Computed values

Task: estimate the PET-MAD-S 1.6+D3(BJ) (machine-learned potential) result for InScY2N4 (space group Cmmm, #65).
Answer: softest optical mode frequency at q = 0 (negative if unstable) 97.86 1/cm

Q: What does PET-OMat-S (machine-learned potential) give for BiCsS2 (space group R3m, #160)?
A: The average volume per atom is 31.3 Å3/atom.

Task: estimate the HSE06 result for YSc2GaN4 (space group Cmmm) (-0.8% biaxial strain in the (001) plane).
Answer: computed Eg 1.50 eV

Q: What does PET-MAD-S 1.6 (machine-learned potential) give for baddeleyite-type TiO2 (space group P21/c) (+1.5% biaxial strain in the (001) plane) (remark: doubtful)?
A: The strain energy per atom is -9.806 meV/atom and the average in-plane stress (tensile positive) is -2.685 GPa.

Q: What does PET-OMat-S+D3(BJ) (machine-learned potential) give for MgCdSSe (space group R3m, #160) ((0001) plane strained biaxially by -0.75%)?
A: The average volume per atom is 25.2 Å3/atom.

Q: What does LDA give for RuW (space group P4/nmm, #129)?
A: The computed Eg is 0.00 eV.
When RuW (phase not stated) is measured, the band gap is 0 eV (a metal, no gap).

Q: What does HSE06 give for Rh2Ta (space group P6_3/mmc, #194)?
A: The computed Eg is 0.00 eV.

Task: estimate the PET-OMat-S (machine-learned potential) result for RuPt (space group P-6m2).
Answer: average volume per atom 14.7 Å3/atom

Q: What does SevenNet-0 (machine-learned potential) give for Ca4SOF4 (space group C2/m, #12)?
A: The Voigt–Reuss–Hill shear modulus is 33.50 GPa, the VRH-averaged elastic modulus E is 86.92 GPa, the ν_VRH is 0.297, the polycrystalline longitudinal sound velocity is 6.265 km/s, the transverse elastic wave velocity in the polycrystal is 3.364 km/s and the θD from the mean sound velocity is 444.3 K.

Q: What does r²SCAN give for CdP2 (cadmium diphosphide) (space group Pna2_1, #33) (remark: without LO-TO splitting)?
A: The highest optical phonon frequency at Γ is 464 1/cm.
Experiment gives CdP2 (P43212) a highest zone-centre phonon of 465.7 cm⁻¹ (single crystal, infrared reflectance).

Q: What does WC give for Be3Fe (space group P4/mmm, #123) (+1.6% uniaxial deformation along [110], cell otherwise fixed) (remark: not the ground state)?
A: The computed Eg is 0.00 eV.

Q: What does PBEsol give for Cd3HgS2Se2 (space group R3m, #160)?
A: The average volume per atom is 21.1 Å3/atom.

Q: What does rMS-RPBEl give for Mg5SrSb4 (space group P-3m1, #164)?
A: The directionally averaged hole effective mass (harmonic mean) is 0.217 m₀.

Task: estimate the r²SCAN result for KNaTiF6 (space group P312).
Answer: static relative permittivity 5.5

Task: estimate the LDA result for Sr2Ge (space group Fm-3m).
Answer: ν_VRH 0.262, polycrystalline longitudinal sound velocity 3.793 km/s, transverse elastic wave velocity in the polycrystal 2.153 km/s and θD from the mean sound velocity 218.6 K

Q: What does SevenNet-l3i5 (machine-learned potential) give for Hf2TiAlC4 (space group Pmmm)?
A: The softest optical mode frequency at q = 0 (negative if unstable) is 125.9 1/cm.